Computed values

Q: What does WC give for NbW (Fd-3m) (-3% uniaxial strain along [001], other dimensions held)?
A: The DOS within ~0.2 eV of EF is 0.606 states/eV per atom and the mean carrier speed at the Fermi energy is 7.756 10⁵ m/s.

Task: estimate the DFT (PBEsol) result for La2PdZnAs2O2 (P-4m2) (+0.8% biaxial strain in the (110) plane).
Answer: DOS within ~0.2 eV of EF 0.444 states/eV per atom, strain-induced change in total energy 0.972 meV atom⁻¹ and ⟨σ∥⟩ (tension positive) 1.057 GPa

Task: estimate the DFT (r2SCAN) result for Pt (Fm-3m) (+3% uniaxial strain along [001], other dimensions held).
Answer: DOS within ~0.2 eV of EF 1.818 states/eV per atom, mean carrier speed at the Fermi energy 4.180 10⁵ m/s, polarization-averaged intraband plasma energy 8.652 eV, unscreened plasma energy in the basal plane 8.652 eV, intraband plasma energy for polarisation parallel to the c axis 8.654 eV and direction-averaged ρλ 3.718 10⁻¹⁶ Ω m²
In experiments on unstrained Pt (Fm-3m), the plasma energy is 5.15 eV (Drude fit by eye to infrared optical constants). In experiments on unstrained Pt (fcc, Fm-3m), the plasma energy is 5.15 eV (optical).

Task: estimate the OFR2 result for Ag2 Ba2 In1 (Immm).
Answer: DOS within ~0.2 eV of EF 0.661 states/eV per atom

Q: What does GAM give for Au1 Ca1 Sb1 (P6_3mc) (+2.4% uniaxial deformation along [1-100]) (remark: doubtful: this method may have relaxed the cell to another structure than the given one)?
A: The DOS within ~0.2 eV of EF is 0.110 states/eV per atom, the strain-induced change in total energy is 2.588 meV atom⁻¹ and the σ (uniaxial, tension positive) is 1.386 GPa.

Task: estimate the hybrid DFT (HSE06) result for PdGa7 (Fm-3m).
Answer: DOS within ~0.2 eV of EF 0.343 states/eV per atom

Q: What does DFT (LDA) give for Mo1 Si6 Ti2 (C222) (with the lattice vectors of W2MoSi6)?
A: The DOS within ~0.2 eV of EF is 0.298 states/eV per atom.

Q: What does DFT (PBEsol) give for Al2 Ga3 P2 Sb3 (R3m) (with the lattice vectors of Ga3Al2P2As3)?
A: The DOS within ~0.2 eV of EF is 0.061 states/eV per atom.

Task: estimate the DFT (PBEsol) result for Mg3Zn2Ag3 (P-62m).
Answer: DOS within ~0.2 eV of EF 0.307 states/eV per atom

Q: What does hybrid DFT (HSE06) give for ordered WGe0.5Si1.5 (P4mm)?
A: The DOS within ~0.2 eV of EF is 0.051 states/eV per atom, the G_Hill is 204.1 GPa, the VRH-averaged elastic modulus E is 472.3 GPa, the ν_VRH is 0.157, the polycrystalline longitudinal sound velocity is 6.893 km s⁻¹ and the transverse acoustic velocity vT in polycrystalline form is 4.397 km s⁻¹.

Q: What does DFT (r2SCAN) give for C1 Si3 (P-6m2) (under biaxial strain of +1.5% in the (0001) plane)?
A: The DOS within ~0.2 eV of EF is 0.113 states/eV per atom, the strain-induced change in total energy is 5.336 meV atom⁻¹ and the ⟨σ∥⟩ (tension positive) is 3.879 GPa.

Task: estimate the TM result for ordered Mo0.75W0.25 (Pm-3n).
Answer: DOS within ~0.2 eV of EF 0.524 states/eV per atom

Q: What does DFT (LDA) give for Pd1 Te4 Ti1 (P-3m1) (with the lattice vectors of PtPdTe4) (remark: doubtful: the average over energy may be far from the value at the Fermi level itself, and can even change the other way)?
A: The DOS within ~0.2 eV of EF is 0.761 states/eV per atom.

Q: What does DFT (PBEsol) give for Mo1 Ni1 O3 (R-3) (biaxially strained by +2% in the (0001) plane, cell otherwise fixed)?
A: The DOS within ~0.2 eV of EF is 0.425 states/eV per atom, the spin polarisation of the electronic states near the Fermi level is 23.16 %, the maximum spin magnetic moment on a single atom is 1.121 μ_B, the strain-induced change in total energy is 11.03 meV atom⁻¹ and the ⟨σ∥⟩ (tension positive) is 8.457 GPa.

Q: What does optPBE-vdW give for Co2 Ge2 La1 Zr1 (P-3m1)?
A: The DOS within ~0.2 eV of EF is 0.746 states/eV per atom.

Q: What does DFT (PBEsol) give for Al1 Ru2 Sc2 (Immm) (under biaxial strain of +0.8% in the (001) plane)?
A: The DOS within ~0.2 eV of EF is 0.666 states/eV per atom, the strain-induced change in total energy is 1.764 meV atom⁻¹ and the ⟨σ∥⟩ (tension positive) is 2.112 GPa.

Q: What does BLYP give for WC-type ruthenium monoboride?
A: The DOS within ~0.2 eV of EF is 0.320 states/eV per atom and the mean carrier speed at the Fermi energy is 6.042 10⁵ m/s.

Task: estimate the WC result for Au2 Sb1 Sn1 (R-3m).
Answer: DOS within ~0.2 eV of EF 0.415 states/eV per atom and mean carrier speed at the Fermi energy 10.13 10⁵ m/s

Task: estimate the DFT (r2SCAN) result for Au1 Pt1 Y2 (P4/mmm) (remark: doubtful).
Answer: DOS within ~0.2 eV of EF 0.657 states/eV per atom and mean carrier speed at the Fermi energy 5.818 10⁵ m/s

Q: What does LAK give for Ag1 Al1 Zr1 (P-6m2) (+0.75% uniaxial deformation along [0001])?
A: The DOS within ~0.2 eV of EF is 0.548 states/eV per atom, the mean carrier speed at the Fermi energy is 4.180 10⁵ m/s, the strain-induced change in total energy is 0.221 meV atom⁻¹ and the σ (uniaxial, tension positive) is 0.724 GPa.

Q: What does WC give for Cu1 V3 (Cmmm) (at a pressure of 5 GPa)?
A: The DOS within ~0.2 eV of EF is 0.898 states/eV per atom and the mean carrier speed at the Fermi energy is 3.316 10⁵ m/s.

Q: What does GAM give for Ir1 Nb1 Ta2 (Ama2)?
A: The DOS within ~0.2 eV of EF is 0.510 states/eV per atom.

Task: estimate the rVV10 result for Nb2 Pd1 S4 Se2 (C2/m) (under uniaxial strain of +1% in the [010] direction, other dimensions fixed).
Answer: DOS within ~0.2 eV of EF 0.180 states/eV per atom, strain-induced change in total energy 1.026 meV atom⁻¹ and σ (uniaxial, tension positive) 1.486 GPa

Q: What does WC give for Mo1 Ru1 Ti2 (P4/mmm)?
A: The DOS within ~0.2 eV of EF is 0.814 states/eV per atom and the mean carrier speed at the Fermi energy is 4.766 10⁵ m/s.